When ScIn3S6 (R32) (ordered, space group R32, 50% unlike pairs) is calculated with DFT (r2SCAN), the volume is 22 Å³/atom.
We ran MACE-MPA-0 (machine-learned potential) on Pb4CdS4Se (R3m) (remark: without LO-TO splitting) and found that its highest zone-center phonon frequency is 256 cm-1.
We ran v2-sregTM on L21 MnCo2Al (under biaxial strain of +0.8% in the (110) plane) and found that its net magnetic moment is 1.0 μB/atom. Experimentally, unstrained MnCo2Al (Fm-3m) has a saturation moment per atom of 1.018 μB.
We ran CHGNet 0.3.0 (machine-learned potential) on Ba2ScBiN6 (P4/mmm) (+2.4% uniaxial strain along [110], other dimensions held) and found that its energy relative to the unstrained cell is 3.529 meV/atom and its uniaxial stress, positive in tension is 2.761 GPa.